Calculated properties

| formula | space group | system | expt. | theory | remark | result |
|---|---|---|---|---|---|---|
| Mn4FePtNi4 | P4/m | - | - | HSE06 | doubtful: it relaxed to a cell whose proportions differ from the given one's by over 8% | formation energy from the elements -0.4 eV atom⁻¹ |
| Ti3Ni2In3 | P-62m | - | - | r²SCAN | - | formation energy from the elements -0.3 eV atom⁻¹ |
| KCuBi2O2Se2 | P-4m2 | on the lattice of AgCuBi2O2Se2 | - | sX-LDA | - | computed electronic band gap 1.6 eV |
| La3SnN2 | I4/mmm | - | - | PBEsol | - | formation energy from the elements -1.2 eV atom⁻¹ |
| Pb2HgSSe2 | Cmc2_1 | - | - | PBEsol | - | B0 37 GPa |
| GaVSe4 | P-1 | - | - | r²SCAN | doubtful: this method may have relaxed the cell to another structure than the given one | formation energy from the elements -0.5 eV atom⁻¹ |
| NbV2Si | Ama2 | - | - | r2SCAN+D3(BJ) | - | cell volume per atom 14 Å³/atom |
| Cs6TeSO8F2 | F-43m | biaxially strained by +3% in the (111) plane | - | HSE06 | - | length of lattice vector a 12.37 Å; crystallographic density Dx 3.952 g cm⁻³; average nearest-neighbor distance ⟨dNN⟩ 2.260 Å; shortest S nearest-neighbour distance 1.479 Å; longest center-to-vertex distance in the S coordination polyhedron 1.479 Å; strain perpendicular to the (111) plane -2.273 % |
| BaLiBi | P63/mmc | - | - | WC | - | electron band mass 0.28 m₀ |
| Cd4SeTeS2 | Amm2 | biaxially strained by -0.8% in the (100) plane | - | LDA | - | computed electronic band gap 0.3 eV |
| LiMgPtBi | F-43m | keeping the LiMgPtSb lattice | - | HSE06 | - | B0 116 GPa |
| beta-TeO2 | Pbca | at 8 GPa | TeO2 (Pbca) at ambient pressure: volume = 15.36 Å³/atom (diffraction) | PET-OMat-S+D3(BJ) (machine-learned potential) | - | cell volume per atom 13 Å³/atom |
| Ga3Al3As2Sb4 | P3m1 | - | - | PBEsol | - | Voigt–Reuss–Hill shear modulus 29.89 GPa; VRH Young's modulus 76.12 GPa; C11 97.38 GPa; C12 38.63 GPa; C13 27.42 GPa; C33 122.5 GPa |
| NiVO4 | P2/c | - | - | BLYP | - | near-Fermi-level density of states (DOS, window half-width ≈ 0.4 eV) 0.400 states/eV per atom; spin polarization P close to the Fermi level 47.49 %; highest spin moment of any atom 0.711 μ_B |
| Cs4BiAsO5 | Cm | - | - | HSE06 | - | absorption edge at α = 10 μm⁻¹ 3.764 eV; reflectance (589 nm) 9.128 %; real part of the complex refractive index at 589 nm 1.866; 589 nm extinction coefficient 0.000; real part of the complex refractive index at 193 nm 1.926; 193 nm extinction coefficient 0.546 |
| BaGe3O4 | P-62c | biaxially strained by +1.6% in the (10-10) plane | - | r²SCAN | - | cell volume per atom 17 Å³/atom |
| hcp cobalt | P6_3/mmc | - | volume = 11.07 Å³/atom (diffraction) | PET-OMat-S (machine-learned potential) | - | cell volume per atom 11 Å³/atom |
| TaNbCo2Si4 | P-4m2 | - | - | PBEsol | - | formation energy from the elements -0.4 eV atom⁻¹ |
| Ba6Au3Sb2As | C2/c | - | - | HSE06 | - | computed electronic band gap 1.0 eV |
| Sc4Te3S4 | C2/m | - | - | HSE06 | - | cell volume per atom 24 Å³/atom |
| Ti4MnCu3 | P4/mmm | - | - | MACE-MPA-0 (machine-learned potential) | - | minimum optical phonon frequency ω_min at the Γ point (imaginary modes negative) 69.78 cm-1 |
| ScMnGe | P4/nmm | - | - | PBEsol | - | cell volume per atom 16 Å³/atom |
| Np (neptunium) | P4/nmm | - | - | revTPSS | doubtful | mean magnitude of the group velocity on the Fermi surface 2.150 10⁵ m/s |
| InGaAl2Sb4 | P222 | - | - | r²SCAN | - | longest center-to-vertex distance in the Al coordination polyhedron 3.185 Å |
| C16H10ZnN4S4 | C2 | - | - | LDA | - | electron band mass 2.69 m₀ |
| Magnéli phase Ti9O17 | - | biaxially strained by -1% in the (010) plane | - | PET-OMat-S (machine-learned potential) | - | energy difference ΔE with respect to the unstrained lattice 2.234 meV/atom; mean in-plane stress (negative in compression) -3.363 GPa |
| KLiTlAs | R3m | - | - | PET-OMAD-S (machine-learned potential) | - | formation energy from the elements -0.4 eV atom⁻¹ |
| UIr2Ge2 | I4/mmm | biaxially strained by +3% in the (001) plane | - | optB86b-vdW | not the ground state | near-Fermi-level density of states (DOS, window half-width ≈ 0.2 eV) 1.607 states/eV per atom; spin polarization P close to the Fermi level 65.77 %; highest spin moment of any atom 2.092 μ_B |
| C4H20Cl6Ir2O6 | P-1 | +3% uniaxial strain along [100] | - | HSE06+D3 | - | computed direct band gap 3.796 eV; energy difference ΔE with respect to the unstrained lattice 0.486 meV/atom; uniaxial normal stress (compression negative) 0.549 GPa |
| GdVO4 (gadolinium vanadate) | I4_1/amd | biaxially strained by +1.5% in the (100) plane | unstrained GdVO4 (I41/amd): volume = 13.63 Å³/atom (diffraction) | r²SCAN | - | cell volume per atom 14 Å³/atom |
| MgCu3S2Se2 | R3m | - | - | MACE-MPA-0 (machine-learned potential) | - | minimum optical phonon frequency ω_min at the Γ point (imaginary modes negative) 37.95 cm-1 |
| MnRhTe | F-43m | - | - | r²SCAN | - | near-Fermi-level density of states (DOS, window half-width ≈ 0.2 eV) 0.436 states/eV per atom; mean magnitude of the group velocity on the Fermi surface 5.563 10⁵ m/s; spin polarization P close to the Fermi level 64.47 %; Voigt–Reuss–Hill shear modulus 29.23 GPa; VRH Young's modulus 80.77 GPa; C11 145.3 GPa |